DFT results

Compound & Symmetry & Theory & Remark & Formation energy [eV per atom] & experiment \\
\hline
orthorhombic Sc2GaN3 & Cmc21 & r²SCAN & - & -1.48 & - \\
trigonal TiSSe & P3m1 & revPBE & doubtful: it includes the strain energy of another functional's geometry & -1.10 & - \\
α-Ga2O3 & R-3c & GGA-PBE & doubtful: it includes the strain energy of another functional's geometry & -1.78 & Ga2O3 (monoclinic, C2/m): formation enthalpy -1089.1 kJ/mol (298 K) \\
rhombohedral CoTiO3 & R-3 & GGA-PBE & - & -2.08 & formation enthalpy -1208 kJ/mol, or -2.503 eV/atom (298 K, Kubaschewski's thermochemical tables) \\
alpha-GeSe & Pnma & rev-vdW-DF2 & - & -0.25 & formation enthalpy -50.3 kJ/mol (298.15 K) \\
rhombohedral GaSc3O6 & R3 & GGA-PBEsol & - & -3.19 & - \\
monoclinic TaAs2 & C2/m & r²SCAN & doubtful: it includes the strain energy of another functional's geometry & -0.53 & - \\
monoclinic AlNbAs2Br2 & Pm & PBE+D3(BJ) & - & -0.44 & - \\
monoclinic AlBN2 & Cm & SevenNet-l3i5 (machine-learned potential) & - & -1.06 & - \\
rhombohedral BiSbSeTe2 & R3m & PBE+D3 & doubtful: it includes the strain energy of another functional's geometry & -0.24 & - \\
tetragonal ZrCrRu2 & P4/mmm & GGA-PBEsol & doubtful: it includes the strain energy of another functional's geometry & -0.06 & - \\
hexagonal Y2Sc2Si3 & P-6m2 & GGA-PBEsol & - & -0.41 & - \\